Calculated properties

gallium sesquioxide (R3m), biaxially strained by -0.5% in the (0001) plane
functional: MACE-MPA-0 (machine-learned potential)
V/N: 10.5 Å³ per atom
experimental value: unstrained Ga2O3 (C2/m): volume = 10.44 Å³/atom (273 K, diffraction)

copper aluminum selenide (P3m1)
functional: MS-B86bl
V/N: 22.2 Å³ per atom
experimental value: CuAlSe2 (I-42d): volume = 21.54 Å³/atom (diffraction)